At the LDA level, MgSnSbBi [R3m] shows a density of states N(E) averaged over approximately E_F ± 0.2 eV of 0.241 states/eV per atom and an average Fermi velocity of 4.025 10⁵ m/s.
At the r²SCAN+SOC level, HgRh2Nb [I4/mmm] (+2% (001) biaxial strain) shows a density of states N(E) averaged over approximately E_F ± 0.2 eV of 0.405 states/eV per atom, an average Fermi velocity of 5.302 10⁵ m/s, an E_strain of 8.136 meV/atom and an average in-plane normal stress (+ tensile, − compressive) of 3.893 GPa.
At the PBEsol level, In3TiRh4 [P4/mmm] shows a density of states N(E) averaged over approximately E_F ± 0.2 eV of 0.455 states/eV per atom, an isotropic shear modulus μ (Hill approximation) of 64.09 GPa, an isotropic Young's modulus in the Voigt–Reuss–Hill (VRH) scheme of 172.3 GPa, an elastic tensor component C11 of 258.9 GPa, an elastic tensor component C12 of 129.8 GPa and an elastic tensor component C13 of 165.7 GPa.
At the LDA level, ScGe2SbSe5 [P3m1] shows a density of states N(E) averaged over approximately E_F ± 0.2 eV of 0.239 states/eV per atom.
According to LDA, GaRhLa [C2/m] has a density of states N(E) averaged over approximately E_F ± 0.2 eV of 0.621 states/eV per atom.
At the PBEsol+SOC level, NiIrMnV [Pmmm] (ε_[100] = +2%, uniaxial) (remark: doubtful) shows a density of states N(E) averaged over approximately E_F ± 0.2 eV of 0.984 states/eV per atom, a highest spin magnetic moment among all atomic sites of 2.543 μ_B and a maximum absolute local orbital moment of 0.032 μ_B.
According to r²SCAN, ordered Sn0.5Ge0.2Si0.3 [R3m] (under an applied pressure of 2 GPa) has a density of states N(E) averaged over approximately E_F ± 0.2 eV of 0.125 states/eV per atom.
According to r²SCAN+SOC, B2 cobalt monosilicide (-2.25% biaxial strain parallel to (001), zero out-of-plane strain) has a density of states N(E) averaged over approximately E_F ± 0.2 eV of 0.524 states/eV per atom, a highest spin magnetic moment among all atomic sites of 0.836 μ_B and a maximum absolute local orbital moment of 0.014 μ_B.
According to r²SCAN, InBSb2 [P-4m2] (ε_[100] = +1%, uniaxial) has a density of states N(E) averaged over approximately E_F ± 0.2 eV of 0.079 states/eV per atom, an E_strain of 0.691 meV/atom and a uniaxial stress σ (positive in tension) of 0.814 GPa.
At the r²SCAN+rVV10 level, CrLi2O2 [P-3m1] (remark: not the ground state) shows a density of states N(E) averaged over approximately E_F ± 0.2 eV of 0.240 states/eV per atom, a spin polarization near the Fermi level of 66.36 % and a highest spin magnetic moment among all atomic sites of 2.595 μ_B.
According to LDA, CuNbAl2 [P4/mmm] has a density of states N(E) averaged over approximately E_F ± 0.2 eV of 0.272 states/eV per atom and an average Fermi velocity of 5.853 10⁵ m/s.
According to HSE06, TiZrCu [I4mm] has a density of states N(E) averaged over approximately E_F ± 0.2 eV of 0.443 states/eV per atom and an average Fermi velocity of 3.956 10⁵ m/s.
At the HSE06+D3(BJ) level, VSeCl [C2/m] (lattice fixed to that of VSCl) (remark: doubtful: the run may have ended in a false, metastable or unconverged electronic or spin state) shows a density of states N(E) averaged over approximately E_F ± 0.2 eV of 0.155 states/eV per atom, a spin polarization near the Fermi level of -29.33 % and a highest spin magnetic moment among all atomic sites of 0.451 μ_B.
At the HSE06 level, W2VZr [P4/mmm] (lattice fixed to that of NbVW2) shows a density of states N(E) averaged over approximately E_F ± 0.2 eV of 0.964 states/eV per atom and an average Fermi velocity of 5.374 10⁵ m/s.
According to vdW-DF-C09, Cu3Au-type NiPt3 ([110], [001] shear strain component = +2.25%) has a density of states N(E) averaged over approximately E_F ± 0.2 eV of 1.596 states/eV per atom, an average Fermi velocity of 2.939 10⁵ m/s, a highest spin magnetic moment among all atomic sites of 0.723 μ_B and a τ of 2.468 GPa.
According to BLYP, NiCoIr2 [C2/m] (ε_[100] = +0.75%, uniaxial) has a density of states N(E) averaged over approximately E_F ± 0.2 eV of 1.398 states/eV per atom, an average Fermi velocity of 3.303 10⁵ m/s, a spin polarization near the Fermi level of -13.82 % and a highest spin magnetic moment among all atomic sites of 1.582 μ_B.
At the PBEsol level, tantalum diboride (TaB2) [Pmmn] shows a density of states N(E) averaged over approximately E_F ± 0.2 eV of 0.493 states/eV per atom, an isotropic shear modulus μ (Hill approximation) of 156.6 GPa, an isotropic Young's modulus in the Voigt–Reuss–Hill (VRH) scheme of 391.5 GPa, a Poisson's ratio (Voigt–Reuss–Hill average) of 0.250, a longitudinal sound velocity v_l (polycrystalline) of 6.572 km/s and a transverse wave speed c_T in a polycrystalline solid of 3.796 km/s. As measured, TaB2 (P6/mmm) has a shear modulus of 228 GPa (powder) and a Young's modulus of 551 GPa.
At the HSEsol+SOC level, LaMg3Ca2 [P4/mmm] shows a density of states N(E) averaged over approximately E_F ± 0.2 eV of 0.800 states/eV per atom.
At the LDA level, Pt2Mo-type Ni2Mo (-4.5% biaxial strain parallel to (001), zero out-of-plane strain) shows a density of states N(E) averaged over approximately E_F ± 0.2 eV of 0.618 states/eV per atom and an average Fermi velocity of 4.147 10⁵ m/s.
At the PBEsol level, B2 InRh (+1.6% (110) biaxial strain) shows a density of states N(E) averaged over approximately E_F ± 0.2 eV of 0.576 states/eV per atom, an average Fermi velocity of 4.146 10⁵ m/s, an E_strain of 5.432 meV/atom and an average in-plane normal stress (+ tensile, − compressive) of 3.333 GPa.
At the HSEsol level, HfAuAl [P63/mmc] shows a density of states N(E) averaged over approximately E_F ± 0.2 eV of 0.447 states/eV per atom.
According to PBEsol, Al4CuCo [R-3m] has a density of states N(E) averaged over approximately E_F ± 0.2 eV of 0.475 states/eV per atom, an isotropic shear modulus μ (Hill approximation) of 50.60 GPa, an isotropic Young's modulus in the Voigt–Reuss–Hill (VRH) scheme of 131.8 GPa, an elastic tensor component C11 of 179.8 GPa, an elastic tensor component C12 of 75.03 GPa and an elastic tensor component C13 of 78.35 GPa.
At the PBEsol level, CrNb3C4 [Pm-3m] (-1% (001) biaxial strain) shows a density of states N(E) averaged over approximately E_F ± 0.2 eV of 0.376 states/eV per atom, a spin polarization near the Fermi level of 8.12 %, a highest spin magnetic moment among all atomic sites of 1.858 μ_B, an E_strain of 5.290 meV/atom and an average in-plane normal stress (+ tensile, − compressive) of -8.112 GPa.
According to rev-vdW-DF2, TiPtAu [I4mm] has a density of states N(E) averaged over approximately E_F ± 0.2 eV of 0.482 states/eV per atom and an average Fermi velocity of 3.971 10⁵ m/s.
At the HSEsol level, CoRh2Pt [I-4m2] shows a density of states N(E) averaged over approximately E_F ± 0.2 eV of 0.660 states/eV per atom, a spin polarization near the Fermi level of 15.33 % and a highest spin magnetic moment among all atomic sites of 2.458 μ_B.
At the rMS-RPBEl level, MoAl [P4/mmm] shows a density of states N(E) averaged over approximately E_F ± 0.2 eV of 0.616 states/eV per atom and an average Fermi velocity of 7.158 10⁵ m/s.
According to PBEsol, Al2TaHf [Cmmm] has a density of states N(E) averaged over approximately E_F ± 0.2 eV of 0.556 states/eV per atom, an average Fermi velocity of 5.059 10⁵ m/s, an isotropic shear modulus μ (Hill approximation) of 70.07 GPa, an isotropic Young's modulus in the Voigt–Reuss–Hill (VRH) scheme of 180.1 GPa, a direction-averaged Drude plasma frequency of 5.642 eV and a ρ_0λ averaged over transport directions of 9.802 10⁻¹⁶ Ω m².
At the r²SCAN-L level, FeCa2O3 [Immm] shows a density of states N(E) averaged over approximately E_F ± 0.2 eV of 0.367 states/eV per atom and a spin polarization near the Fermi level of -71.04 %.
According to HSE06, Au5Pt [Cmmm] (-3.6% biaxial strain parallel to (100), zero out-of-plane strain) has a density of states N(E) averaged over approximately E_F ± 0.2 eV of 0.243 states/eV per atom, an E_strain of 53.18 meV/atom and an average in-plane normal stress (+ tensile, − compressive) of -15.52 GPa.
At the PBEsol level, Ni2CaAs2 [I4/mmm] (lattice fixed to that of CaRu2As2) shows a density of states N(E) averaged over approximately E_F ± 0.2 eV of 0.551 states/eV per atom, a direction-averaged Drude plasma frequency of 4.439 eV, a basal-plane Drude plasma energy ħω_p of 4.172 eV, a Drude plasma energy ħω_p along the c axis of 4.928 eV, a ρ_0λ averaged over transport directions of 13.26 10⁻¹⁶ Ω m² and a resistivity–mean free path product in the basal plane of 14.45 10⁻¹⁶ Ω m². As measured, unstrained Ni2CaAs2 (I4/mmm) has a plasma energy of 4.34 eV (single crystal, in the basal plane, 300 K, ab-plane reflectance).
At the HSE06 level, Ir2TaMg [I4/mmm] shows a density of states N(E) averaged over approximately E_F ± 0.2 eV of 0.188 states/eV per atom and an average Fermi velocity of 9.355 10⁵ m/s.
At the WC level, Ni2Ir2V [C2/m] (remark: doubtful: the average over energy may be far from the value at the Fermi level itself, and can even change the other way) shows a density of states N(E) averaged over approximately E_F ± 0.2 eV of 1.294 states/eV per atom.